{"compound": "Nb3Rh", "space_group": "Pm-3n", "method": "MS1", "average volume per atom [Å^3/atom]": 16.9, "experiment": "volume 16.73 Å³/atom (diffraction)"}
{"compound": "Cd3HgS2Te2", "space_group": "P3m1, no. 156", "method": "Stillinger-Weber (force field)", "remark": "without LO-TO splitting", "ω_max(Γ) [cm⁻¹]": 349}
{"compound": "YInS3", "space_group": "Cmc21, no. 36", "method": "rVV10", "remark": "without LO-TO splitting", "ω_max(Γ) [cm⁻¹]": 340}
{"compound": "PtRhCu2", "space_group": "Cmmm, no. 65", "method": "DFT-PBEsol", "B_0 [GPa]": 224}